Computed values

Q: What does PBE give for tetragonal NaMnP(100) surface (space group #129) (5.6-Å-thick slab)?
A: The work function φ is 3.12 eV.

In the lab, MoTe2 (1T' (monoclinic), P21/m) shows a work function of 4.5 eV (film, UPS).
Q: What does r2SCAN give for a two-dimensional crystal of β-molybdenum ditelluride (1L nanosheet)?
A: The work function φ is 4.55 eV.